DFT results

Within rVV10, GeBiSb3S7 (P3m1) is found to have a lowest q = 0 optical phonon frequency ν_opt (minus sign if imaginary) of -50.97 cm-1. Within PW91, PbTiO2S (P4mm) (at 20 GPa) is found to have a mean atomic volume of 14 Å^3/atom. Within MS2, Ni1 O1 (R-3m) is found to have a hole effective mass (harmonic mean over directions) of 0.846 m_0 and a maximum atom-resolved spin moment of 1.563 μB. When it is measured, the ordered moment is 2 μB (rhombohedral, for Ni, neutron diffraction). When Ni1 O1 (rocksalt, Fm-3m) is measured, the hole mass is 6 m_e. Se1 Te1 Zr1 (R3m) was studied in PBE+D3(BJ), where its average electron speed at the Fermi level equals 2.274 10⁵ m/s. Within PBE, Ga3 In1 N4 (P3m1) is found to have a mean atomic volume of 13 Å^3/atom. Within MACE-MPA-0 (machine-learned potential), Co4 Ta1 V1 (F-43m) is found to have a lowest q = 0 optical phonon frequency ν_opt (minus sign if imaginary) of 47.68 cm-1. K3CrF6 (Fm-3m) was studied in r2SCAN, where its net spin moment equals 0.3 μB/atom. Within BLYP, bcc Ta (at 2 gigapascals) is found to have a mean atomic volume of 19 Å^3/atom. In experiments on Ta (Im-3m) at ambient pressure, the volume is 18.06 Å³/atom (diffraction).